AlCu₂ [I4/mmm] / DFT (PBEsol) / density of states within about 0.2 eV of the Fermi energy 0.235 states/eV per atom / average Fermi velocity 10.45 10⁵ m/s / shear modulus (VRH average) 44.75 GPa / polycrystalline Young's modulus (Hill) 121.7 GPa / Voigt-Reuss-Hill Poisson ratio ν_VRH 0.360
L12 Zr₃Al / EAM (force field) / volume 22.4 A^3/atom; vs measured: volume = 21.18 Å³/atom (diffraction)
KS3Br [R3m] / r2SCAN meta-GGA (remark: doubtful) / formation energy from the elements -0.41 eV atom⁻¹
Be [P63/mmc] / r2SCAN meta-GGA / C33 394.2 GPa / C44 173.2 GPa / ħω_p (directional average) 5.830 eV / in-plane Drude plasma frequency 6.261 eV / ω_p ∥ c 4.854 eV / orientation-averaged ρλ product 19.58 10⁻¹⁶ Ω m²; vs measured: C33 = 336.4 GPa (hcp, single crystal, 298 K), C44 = 162.5 GPa (single crystal, 298 K, adiabatic)
VNbCB [R3m] / DFT (PBEsol) / lowest optical phonon frequency at Γ (imaginary shown as negative) 211.8 cm⁻¹ / ρ_ab (phonon-limited, 300 K) 36.55 uOhm cm / phonon resistivity ρ_ph parallel to c at T = 300 K 36.03 uOhm cm / electron-phonon coupling constant λ 0.725 / electronic mean free path at T = 300 K 3.423 nm
Sn₂GeSi [P-4m2], +1.2% biaxial strain in the (001) plane / GFN1-xTB (tight binding) / strain energy per atom 1.758 meV/atom / half-trace of the in-plane stress tensor (compression negative) 0.849 GPa
Mo2AsSb [P-6m2] / r2SCAN meta-GGA / bulk modulus B_0 172 GPa
GaAs, at 2 GPa / DFT (PBEsol) / orientation-averaged phonon thermal conductivity at 300 K 38.74 W/(m·K) / orientation-averaged phonon thermal conductivity at 300 K for isotopically pure material 39.70 W/(m·K); vs measured: GaAs (zincblende, F-43m) at ambient pressure: thermal conductivity = 45 W/(m K)
C15 TaV₂ / DFT (PBEsol) / density of states within about 0.2 eV of the Fermi energy 1.294 states/eV per atom / ħω_p (directional average) 3.451 eV / orientation-averaged ρλ product 8.757 10⁻¹⁶ Ω m²
rock-salt YS / PET-OMAD-S (machine-learned potential) / volume 20.3 A^3/atom; vs measured: volume = 20.65 Å³/atom (diffraction)
AlBN2 [P-4m2], +3% shear strain between [001] and [100] / GW (G0W0 from PBE) / calculated direct band gap 4.569 eV
TlInS2-II [R-3m] / DFT-LDA / volume 22.5 A^3/atom; vs measured: volume = 23.39 Å³/atom (diffraction)
GaAlSb₂ [P-4m2], -1.2% biaxial strain in the (001) plane / r2SCAN meta-GGA / (001) out-of-plane strain 1.080 %
InAuPtSn [P3m1] / DFT (PBEsol) / lowest optical phonon frequency at Γ (imaginary shown as negative) 72.57 cm⁻¹ / ρ_ab (phonon-limited, 300 K) 7.992 uOhm cm / phonon resistivity ρ_ph parallel to c at T = 300 K 22.96 uOhm cm / electron-phonon coupling constant λ 0.462 / electronic mean free path at T = 300 K 10.67 nm
Pb₄TeSe₃ [Pm-3m] / DFT (PBE) / shear modulus (VRH average) 25.64 GPa / polycrystalline Young's modulus (Hill) 64.47 GPa / enthalpy of mixing ΔH_mix from the Fm-3m end members PbSe and PbTe 24.96 meV/atom / Voigt-Reuss-Hill Poisson ratio ν_VRH 0.257 / v_L (polycrystal) 3.156 km s⁻¹ / aggregate shear-wave velocity V_S 1.805 km s⁻¹
GaAl₂N₃ [P3m1] / PET-OMAD-S (machine-learned potential) (remark: without LO-TO splitting) / maximum zone-center phonon frequency (no LO-TO splitting) 767 cm⁻¹
rutile-type RuO₂ / DFT (PBE) / density of states within about 0.2 eV of the Fermi energy 0.569 states/eV per atom
TiSiC2 [R3m] / DFT (PBE) / formation energy from the elements -0.13 eV atom⁻¹
A15 Cr₃Ge / DFT (PBEsol) / Voigt-Reuss-Hill Poisson ratio ν_VRH 0.260 / v_L (polycrystal) 7.410 km s⁻¹ / aggregate shear-wave velocity V_S 4.221 km s⁻¹ / θ_D from elastic constants 617.0 K
CaGaSnH [P3m1] / PET-OMAD-S (machine-learned potential) / volume 19.5 A^3/atom; vs measured: volume = 20.68 Å³/atom (diffraction)
SrGaGeH [P3m1] / PET-OMAD-S (machine-learned potential) / shear modulus (VRH average) 33.03 GPa / polycrystalline Young's modulus (Hill) 80.90 GPa / C11 120.1 GPa / C12 36.05 GPa / C13 25.19 GPa / C33 58.27 GPa
LiCoSe₂ [R-3m] / DFT (PBEsol) / volume 16.4 A^3/atom
rock-salt LaS [Fm-3m] / DFT (PBEsol) / intrinsic resistivity at 300 K 14.4 uOhm cm; vs measured: resistivity = 25 μΩ cm (cubic)
Ge₃Si [P-4m2], +1.5% biaxial strain in the (001) plane / r2SCAN meta-GGA / cell length a 4.027 Å / unit cell dimension c 5.542 Å / ρ 4.544 g cm⁻³ / average nearest-neighbor distance ⟨d_NN⟩ 2.435 Å / minimum first-shell coordination distance d_min of Ge 2.426 Å / longest Ge–X distance (X = first-shell neighbor) 2.463 Å